Computed values

Calculations on Ag₃S₈Sc₃Ti (space group R-3m) with r²SCAN yield a Vzz(Ti) of -0.25 ×10²¹ V/m², a Ti-site field-gradient asymmetry parameter of 0.00, a magnitude of the Ti quadrupole coupling constant of 1.51 MHz and a max. NQR freq. (Ti) of 0.324 MHz.
Calculations on SrSO4 (space group I41/a) with r²SCAN yield a Vzz(Sr) of -1.02 ×10²¹ V/m², a Sr-site field-gradient asymmetry parameter of 0.00, a magnitude of the Sr quadrupole coupling constant of 7.54 MHz, a max. NQR freq. (Sr) of 1.26 MHz, a Vzz(S) of 0.148 ×10²¹ V/m² and a S-site field-gradient asymmetry parameter of 0.00. When SrSO4 (Pnma) is measured, the field gradient asymmetry is 0.7 (for Sr, by solid-state NMR, on a powder), the quadrupole coupling is 28.3 MHz (for Sr, for ⁸⁷Sr, by solid-state NMR, on a powder) and the field gradient asymmetry is 0.84 (for S, give or take 0.1, by solid-state NMR).
Calculations on C14H19NO (space group Pc) with r2SCAN+rVV10 yield a Vzz(O) of 15.8 ×10²¹ V/m², an O-site field-gradient asymmetry parameter of 1, a magnitude of the O quadrupole coupling constant of 9.77 MHz, a max. NQR freq. (O) of 2.58 MHz, a Vzz(N) of -8.97 ×10²¹ V/m² and a N-site field-gradient asymmetry parameter of 0.30.
Calculations on L12 Ni₃Pd with r²SCAN yield a Vzz(Ni) of -0.20 ×10²¹ V/m², a Ni-site field-gradient asymmetry parameter of 0.00, a magnitude of the Ni quadrupole coupling constant of 0.775 MHz, a max. NQR freq. (Ni) of 0.387 MHz and a Vzz(Pd) of 0.00 ×10²¹ V/m².
With r2SCAN+rVV10, we obtain for LaPS₄ (space group P2₁/c) a Vzz(La) of 5.99 ×10²¹ V/m², a La-site field-gradient asymmetry parameter of 0.71, a magnitude of the La quadrupole coupling constant of 29.8 MHz, a max. NQR freq. (La) of 6.05 MHz, a Vzz(P) of -1.87 ×10²¹ V/m² and a P-site field-gradient asymmetry parameter of 0.84.
With r²SCAN, we obtain for GaMnZn (space group Cmcm) a Vzz(Mn) of 4.32 ×10²¹ V/m², a Mn-site field-gradient asymmetry parameter of 0.11, a magnitude of the Mn quadrupole coupling constant of 34.5 MHz, a max. NQR freq. (Mn) of 10.3 MHz, a Vzz(Zn) of -0.96 ×10²¹ V/m² and a Zn-site field-gradient asymmetry parameter of 0.23.
Calculations on Ba3YFe2O9 (space group P-3m1) with r2SCAN+U yield a Vzz(Y) of -1.65 ×10²¹ V/m², an Y-site field-gradient asymmetry parameter of 0.00, a Vzz(Fe) of 0.80 ×10²¹ V/m² and a Fe-site field-gradient asymmetry parameter of 0.00.
Calculations on Ba₂O₇V₂ (space group C2/m) with r²SCAN yield a Vzz(Ba) of 11.2 ×10²¹ V/m², a Ba-site field-gradient asymmetry parameter of 0.76, a magnitude of the Ba quadrupole coupling constant of 63.7 MHz, a max. NQR freq. (Ba) of 34.8 MHz, a Vzz(V) of 2.81 ×10²¹ V/m² and a V-site field-gradient asymmetry parameter of 0.10.
With r²SCAN, we obtain for In₅Mg₆Sn (space group Cmmm) a Vzz(Sn) of -8.12 ×10²¹ V/m² and a Sn-site field-gradient asymmetry parameter of 0.09.
Calculations on La3CuGeSe7 (space group P63) with r2SCAN+rVV10 yield a Vzz(La) of -7.62 ×10²¹ V/m², a La-site field-gradient asymmetry parameter of 0.88, a magnitude of the La quadrupole coupling constant of 38.0 MHz, a max. NQR freq. (La) of 7.45 MHz, a Vzz(Cu) of 6.88 ×10²¹ V/m² and a Cu-site field-gradient asymmetry parameter of 0.00.
With r²SCAN, we obtain for O₆RhSr₂Zr (space group P-1) a Vzz(Sr) of -2.46 ×10²¹ V/m², a Sr-site field-gradient asymmetry parameter of 0.46, a magnitude of the Sr quadrupole coupling constant of 18.1 MHz, a max. NQR freq. (Sr) of 2.97 MHz, a Vzz(Rh) of -1.54 ×10²¹ V/m² and a Rh-site field-gradient asymmetry parameter of 0.64.
With r²SCAN, we obtain for CdF₈Li₂Pb (space group Cmmm) a Vzz(Li) of -0.027 ×10²¹ V/m², a Li-site field-gradient asymmetry parameter of 0.10, a magnitude of the Li quadrupole coupling constant of 0.026 MHz, a max. NQR freq. (Li) of 0.013 MHz, a Vzz(Pb) of 21.3 ×10²¹ V/m² and a Pb-site field-gradient asymmetry parameter of 0.89.
Calculations on Mg6RhSn2 (space group P-62m) with r²SCAN yield a Vzz(Rh) of 2.16 ×10²¹ V/m², a Rh-site field-gradient asymmetry parameter of 0.00, a Vzz(Sn) of 21.9 ×10²¹ V/m² and a Sn-site field-gradient asymmetry parameter of 0.00.
Calculations on BiCaO₃ (space group P2₁/c) with r²SCAN yield a Vzz(Ca) of -3.44 ×10²¹ V/m², a Ca-site field-gradient asymmetry parameter of 0.66, a magnitude of the Ca quadrupole coupling constant of 3.39 MHz and a max. NQR freq. (Ca) of 0.693 MHz.
Calculations on Fe₈TaZr₃ (space group R3m) with r²SCAN yield a Vzz(Ta) of -1.26 ×10²¹ V/m², a Ta-site field-gradient asymmetry parameter of 0.00, a magnitude of the Ta quadrupole coupling constant of 96.8 MHz and a max. NQR freq. (Ta) of 20.7 MHz.
With r²SCAN, we obtain for Ca₂Ga₃Pd₄Si (space group P-4m2) a Vzz(Ca) of 0.78 ×10²¹ V/m², a Ca-site field-gradient asymmetry parameter of 0.32, a magnitude of the Ca quadrupole coupling constant of 0.771 MHz, a max. NQR freq. (Ca) of 0.163 MHz, a Vzz(Si) of -2.44 ×10²¹ V/m² and a Si-site field-gradient asymmetry parameter of 0.00.